Computed values

crystal	symmetry	system	measured	theory	remark	result
Ba2Ag2CoO2Se2	I4/mmm	-	volume 19.85 Å³/atom (298 K, diffraction)	r²SCAN	-	volume 20.2 Å³ per atom
monoclinic ordered Cd0.375Hg0.625Se	Pm	substitutional bismuth impurity at the cadmium site (site 1 of 3), 1 in 6	-	r²SCAN	-	lattice constant a 7.599 Å; lattice constant b 4.413 Å; mean distance from the doped site to its 4 nearest neighbours 2.837 Å; change in volume per atom 2.492 %
monoclinic AlCuSeTe(010) slab	Cc	4.1 Å film	-	WC	-	electron affinity 3.14 eV
Zr3AlN	Cmcm	-	-	r²SCAN+D3(BJ)-ATM	-	theoretical band gap 0.00 eV
monoclinic CHf2Zn	P21/m	neutral zinc vacancy, 32-atom cell, from the pure elements	-	HSE06	doubtful: it includes the strain energy of another functional's geometry	formation energy 2.15 eV
cubic CeCs2I6(111) slab	Fm-3m	20.3 Å film	-	r²SCAN	doubtful: it includes the strain energy of another functional's geometry	surface energy 0.05 J/m²
Li2HgBr4	I-42m	-	-	r²SCAN	-	lattice constant a 5.921 Å; lattice constant c 11.68 Å
orthorhombic AlLa2Pt4Si3	C222	substitutional germanium impurity at the silicon site (4-fold site), 1 in 9	-	r²SCAN+rVV10	-	density of states within about 0.4 eV of the Fermi level 0.488 states/eV per atom
rhombohedral ordered GaSe0.5S0.5	R3m	sheet, 2 layers	-	r²SCAN+D3(BJ)	-	cleavage energy 0.27 J/m²
tetragonal ordered Mg0.5Cd0.25Zn0.25O(100) slab	I-42m	9.4 Å film	-	vdW-DF2	-	ionization potential 6.56 eV
tetragonal Al2CuGaIrNi	I4mm	-	-	PBEsol	-	volume 12.8 Å³ per atom
monoclinic Au7Pd3	C2/m	substitutional platinum impurity at the gold site (site 3 of 4), 7.14% Pt	-	HSE06	-	density of states within about 0.4 eV of the Fermi level 0.259 states/eV per atom
orthorhombic Au3In2Pd6Sb(001) slab	Immm	19.3 Å film	-	EV93	-	work function 4.09 eV
AlPt6Y2	-	(001) film, about 12 Å thick (on the ordered crystal's own axes)	-	r²SCAN	-	theoretical band gap 0.00 eV
monoclinic S2Sc5(001) slab	C2/c	9.3 Å film	-	HSE06	-	work function 3.38 eV
tetragonal O4SnSr2	P42/ncm	substitutional lead impurity at the strontium site, 1 in 8	-	LDA	doubtful: it includes the strain energy of another functional's geometry	substitution energy 4.15 eV
Gd2Ge2O7	C2/m	(110) surface, 16.6 Å film	-	HSEsol	-	net magnetic moment 1.27 μB per atom
tetragonal FLaPRh(100) slab	P4/nmm	5.8 Å film	-	PBEsol	-	work function 3.70 eV
Ti2V2CN3	R-3m	-	-	r²SCAN	-	lattice constant a 2.964 Å; lattice constant c 28.96 Å; density 5.689 g/cm³; mean distance to the nearest neighbour 2.084 Å; shortest distance between two atoms 2.063 Å
spodumene (AlLiO6Si2)	-	(001) slab, 7.4 Å film	-	HSE06	-	surface energy 1.51 J/m²
orthorhombic BaMg5Pt2(010) slab	Immm	8.2 Å film	-	r²SCAN+SOC	-	work function 3.24 eV
monoclinic HgPoSe2	C2/m	sheet, 3 layers	-	HSEsol	-	theoretical smallest direct gap 1.185 eV
orthorhombic Fe3O3Se2Sr2	Pbam	substitutional antimony impurity at the selenium site, 1 in 8	-	r²SCAN+rVV10	-	density of states within about 0.4 eV of the Fermi level 0.255 states/eV per atom; spin polarisation near the Fermi level -55.31 %; net spin moment of the cell 47.93 μB; largest spin moment on one atom 3.497 μB
monoclinic As2Ga7PSb4	Cm	substitutional silicon impurity at the arsenic site (site 2 of 2), 1 in 6	-	PET-MAD-S 1.6 (machine-learned potential)	-	substitution energy 1.06 eV
trigonal Cu2Pt3(10-10) slab	P-3m1	4.7 Å film	-	HISS	-	theoretical band gap 0.00 eV
tetragonal CHfN4Zr4	I4mm	substitutional lead impurity at the zirconium site (site 3 of 4), 1 in 20	-	HSE06	-	substitution energy 7.42 eV
trigonal Al6La2Zn3	P31m	-	-	PBEsol	-	density of states within about 0.4 eV of the Fermi level 0.307 states/eV per atom
hexagonal Mo2Se2Te4W	P-6m2	substitutional arsenic impurity at the tellurium site (site 2 of 2), 1 in 16	-	HSE06	doubtful: a hybrid seldom loses a moment, so this one has probably kept a false state from its start	theoretical widest gap near the Fermi level 0.717 eV; theoretical gap between filled and empty levels 0.000 eV; net spin moment of the cell 0.000 μB; largest spin moment on one atom 0.000 μB
2H-S2V	-	sheet, 2 layers	-	r²SCAN+rVV10	-	work function 5.92 eV
tetragonal ordered Mg0.625Cd0.375S	P-4	neutral cadmium antisite on the magnesium site (site 4 of 4), 32-atom cell	-	PBE0	-	theoretical widest gap near the Fermi level 4.022 eV; theoretical gap between filled and empty levels 4.022 eV
orthorhombic CrGaTaV5	Pmm2	-	-	PBEsol	-	density of states within about 0.4 eV of the Fermi level 1.046 states/eV per atom; shear modulus (Hill average) 81.60 GPa; Young's modulus (Hill average) 215.5 GPa; highest zone-centre vibration of the computed cell 343.0 cm⁻¹; energy of mixing from V6CrGa and Ta6CrGa in the Pm-3 structure 31.67 meV/atom; Poisson's ratio (Hill average) 0.320
Ni2Cu13	P-1	(010) surface, 10.7 Å film	-	HSE06	-	work function 4.43 eV